DFT results

## α-Si3N4 [P31c, trigonal]
PBEsol results
calculated lowest direct bandgap: 4.614 eV
lab value: optical gap = 5.6 eV (powder, diffuse reflectance edge)

## CdSc2O4 [P-42m, tetragonal]
LDA results
remark: without LO-TO splitting
highest phonon wavenumber at q = 0 (without LO–TO splitting): 662 cm⁻¹

## CrFe2I6 [C2/m, monoclinic]
BEEF-vdW results
remark: doubtful: it includes the strain energy of another functional's geometry
formation energy per atom: -0.39 eV atom⁻¹

## Sr8CoIrAu2 [I4/mmm]
HSEsol results
remark: doubtful
maximum atom-resolved spin moment: 2.123 μ_B

## CaSc2O4 [P21/m, monoclinic]
MACE-MPA-0 (machine-learned potential) results
remark: without LO-TO splitting
highest phonon wavenumber at q = 0 (without LO–TO splitting): 588 cm⁻¹

## BeZn2S2Se [I-4m2]
PET-OMAD-S+D3(BJ) (machine-learned potential) results
average volume per atom: 17.9 Å³ per atom

## Li5InF8 [I-4m2, tetragonal]
mTASK results
calculated band gap E_g: 8.04 eV

## CrCuTe4 [P2/m, monoclinic], -1.5% biaxial strain in the (100) plane
HSEsol results
average volume per atom: 25.1 Å³ per atom

## Cu5Si [P-62m, hexagonal]
HSE06 results
D(E) averaged from about 0.2 eV below to about 0.2 eV above E_F: 0.230 states/eV per atom

## AuIn2Ga [R3m]
PET-OMAD-S (machine-learned potential) results
G_H: 7.16 GPa
Young's modulus E in the Hill approximation: 20.61 GPa
c11: 68.68 GPa
c12: 53.72 GPa
c13: 48.82 GPa
c33: 70.14 GPa

## Ca4Cu3AuGa2 [Cm, monoclinic]
r²SCAN results
shortest Au–X distance (X in the first shell): 2.661 angstrom
first-shell Au bond distance (max.): 3.107 angstrom

## Zr4CN3 [Pmmm, orthorhombic]
r²SCAN results
Debye temperature from elastic constants: 697.8 K

## Cu2GeSSe2 [Imm2, orthorhombic]
HSE06 results
average volume per atom: 20.7 Å³ per atom

## AuGaTe2 [P3m1]
SOGGA11 results
remark: doubtful: it includes the strain energy of another functional's geometry
formation energy per atom: 0.02 eV atom⁻¹

## Cs3Rb3H3BrCl2 [Cm, monoclinic]
PBEsol results
transverse sound velocity v_t of the polycrystalline aggregate: 1.428 km/s
Debye temperature from elastic constants: 145.5 K

## HfSSe [P3m1, trigonal], -2.4% biaxial strain in the (0001) plane, other dimensions held
rVV10 results
E_strain: 13.84 meV per atom
⟨σ_∥⟩ (tension positive): -3.926 GPa

## TiNiIn [P63/mmc, hexagonal]
PBEsol results
D(E) averaged from about 0.2 eV below to about 0.2 eV above E_F: 0.743 states/eV per atom
G_H: 43.44 GPa
Young's modulus E in the Hill approximation: 117.9 GPa
c11: 222.4 GPa
c12: 139.1 GPa
c13: 84.93 GPa

## HfSiS4 [I41/amd, tetragonal]
MACE-MPA-0 (machine-learned potential) results
average volume per atom: 21.2 Å³ per atom

## TaPt2Ag [I4/mmm, tetragonal], on the lattice of HfPt2Ag
LAK results
D(E) averaged from about 0.2 eV below to about 0.2 eV above E_F: 0.691 states/eV per atom
mean magnitude of the group velocity on the Fermi surface: 1.982 10⁵ m/s

## PbAg2SiSTe3 [Cm, monoclinic]
r²SCAN results
calculated band gap E_g: 1.01 eV

## rhombohedral BaTiO3, +1.6% biaxial strain in the (11-20) plane
r²SCAN results
average volume per atom: 13.4 Å³ per atom
lab value: unstrained BaTiO3 (R3m): volume = 12.84 Å³/atom (diffraction)

## ZrTa3Si4Te4 [I4mm, tetragonal], +2.4% biaxial strain in the (001) plane, other dimensions held
r2SCAN+D3(BJ) results
lowest optical phonon frequency at Γ (imaginary shown as negative): 68.97 cm⁻¹

## TaW2Nb [C2/m, monoclinic]
PBEsol results
average volume per atom: 16.5 Å³ per atom

## SrSn3O4 [P-62c, hexagonal]
PBEsol results
K_0: 45 GPa